First-principles data

Calculations on In2GaAl3As6 (space group C222) (on the lattice of In2GaAl3Sb6) with HSE06 hybrid DFT yield a calculated VBM–CBM gap of 0.00 eV.
With r2SCAN meta-GGA, we obtain for Al$_{4}$N$_{3}$Sb (space group Pmm2) (on the lattice of Al4N3As) a calculated VBM–CBM gap of 0.00 eV.
With DFT (PBEsol), we obtain for LaLuS$_{3}$ (space group Pnma) (remark: without LO-TO splitting) an ω$_{max}$(Γ) of 347 cm^-1.
Calculations on B1 ScSe (+2% biaxial strain in the (001) plane) with HSE12s (remark: without LO-TO splitting) yield an ω$_{max}$(Γ) of 261 cm^-1.
As measured, WS2 (P63/mmc) has a highest zone-centre phonon of 438 cm⁻¹ (at 300 K, by infrared reflectance, on a pressed pellet). With r2SCAN+D3(BJ), we obtain for 3R-WS$_{2}$ (space group R3m) (remark: without LO-TO splitting) an ω$_{max}$(Γ) of 439 cm^-1.
Calculations on TaPd2 (space group Cmcm) with MACE-MPA-0 (machine-learned potential) (remark: doubtful; without LO-TO splitting) yield an ω$_{max}$(Γ) of 209 cm^-1.
Calculations on Sn$_{2}$P$_{2}$TeSe (space group Imm2) with HISS+SOC yield a calculated VBM–CBM gap of 0.00 eV.
Calculations on SrCaSc4O8 (space group F-43m) with MACE-MPA-0+D3(BJ) (machine-learned potential) yield a Hill-averaged shear modulus G$_{H}$ of 40.00 GPa, a VRH-averaged elastic modulus E of 109.0 GPa, a maximum zone-centre phonon frequency ω$_{max}$ of the modelled cell of 621.0 cm^-1, a Voigt-Reuss-Hill Poisson ratio ν$_{VRH}$ of 0.363, a longitudinal sound speed in the polycrystalline material of 7.043 km/s and a transverse acoustic velocity v$_{T}$ in polycrystalline form of 3.269 km/s.
Calculations on YAgSSe (space group Cmm2) with DFT (PBEsol) yield a frequency of the lowest Γ-point optical mode (negative values denote imaginary frequencies) of 42.31 cm^-1.
Calculations on Cd$_{3}$Pt$_{4}$Zn (space group I4/mmm) with HSE06 hybrid DFT yield a mean atomic volume of 16.4 Å^3/atom.
When unstrained ZnS (phase not stated) is measured, the thermal conductivity is 27 W/(m K) (grade ZnS(m)) and the thermal conductivity is 27 W/(m K) (polycrystal, CVD, multispectral grade). When unstrained ZnS (wurtzite, P63mc) is measured, the thermal conductivity is 27 W/(m K) (in the basal plane). Calculations on wurtzite ZnS (space group P6$_{3}$mc) (-2.4% uniaxial strain along [11-20]) with DFT (PBEsol) yield a frequency of the lowest Γ-point optical mode (negative values denote imaginary frequencies) of 69.27 cm^-1, a lattice thermal conductivity at 300 K, averaged over x, y and z of 40.65 W/m-K, a lattice thermal conductivity perpendicular to the c axis at 300 K of 40.30 W/m-K, a c-axis component of the lattice thermal conductivity tensor at 300 K of 41.35 W/m-K and a directionally averaged lattice thermal conductivity at 300 K without isotope scattering of 46.47 W/m-K.
With HSE06 hybrid DFT, we obtain for ZrIrNiSi$_{2}$ (space group I$\bar{4}$m2) a second-order elastic constant C$_{33}$ of 376.0 GPa, a second-order elastic constant C$_{44}$ of 93.49 GPa, a Voigt-Reuss-Hill Poisson ratio ν$_{VRH}$ of 0.287, a longitudinal sound speed in the polycrystalline material of 6.175 km/s, a transverse acoustic velocity v$_{T}$ in polycrystalline form of 3.376 km/s and a Debye temperature (elastic) of 461.1 K.
Calculations on BaAgGa$_{3}$ (space group I4mm) (+0.8% biaxial strain in the (001) plane) with HSE06 hybrid DFT yield a frequency of the lowest Γ-point optical mode (negative values denote imaginary frequencies) of 64.95 cm^-1.
With rVV10, we obtain for PtNbSe$_{4}$ (space group P2/m) (on the lattice of ZrNbSe4) a frequency of the lowest Γ-point optical mode (negative values denote imaginary frequencies) of -120.3 cm^-1.
Calculations on TaFeIrZn (space group F$\bar{4}$3m) with r2SCAN meta-GGA (remark: without LO-TO splitting) yield an ω$_{max}$(Γ) of 245 cm^-1.
With r2SCAN meta-GGA, we obtain for In$_{2}$Ga$_{2}$AsSbP$_{2}$ (space group Pm) (at 2 GPa) a calculated VBM–CBM gap of 0.45 eV.
Calculations on TeSe2 (space group R-3m) with HSE06+D3(BJ) (remark: doubtful: it includes the strain energy of another functional's geometry) yield a total-energy difference E − E_C2 of 57.28 meV/atom.
With DFT-LDA, we obtain for TlSbF4 (space group C2) (+2% biaxial strain in the (001) plane, other dimensions held) a calculated smallest valence-to-conduction band gap at the same k-point of 4.112 eV.
Calculations on MgMoO$_{4}$ (space group C2/c) with r2SCAN meta-GGA yield a directionally averaged hole effective mass (harmonic mean) of 2.792 m_0.
With MACE-MPA-0 (machine-learned potential), we obtain for Sn$_{3}$Se$_{2}$Te (space group P2$_{1}$/m) a B$_{0}$ of 41 GPa.
With HSE06 hybrid DFT, we obtain for Zn$_{3}$CdIn$_{2}$P$_{2}$N$_{8}$ (space group P1) (remark: doubtful: it includes the strain energy of another functional's geometry) an excess enthalpy over a mechanical mixture of Pmn21 Zn$_{2}$InPN$_{4}$ and Pmn21 Cd$_{2}$InPN$_{4}$ of 12.56 meV/atom.
With PET-OMat-S (machine-learned potential), we obtain for MgRhCu$_{2}$ (space group P4/mmm) a mean atomic volume of 13.6 Å^3/atom.
Calculations on Ba$_{3}$O$_{2}$Te (space group P$\bar{3}$m1) with MACE-MPA-0 (machine-learned potential) yield an E$_{form}$ of -2.18 eV atom⁻¹.
Calculations on Lu3FeSb (space group Pm-3m) with optB88-vdW yield a frequency of the lowest Γ-point optical mode (negative values denote imaginary frequencies) of 44.75 cm^-1.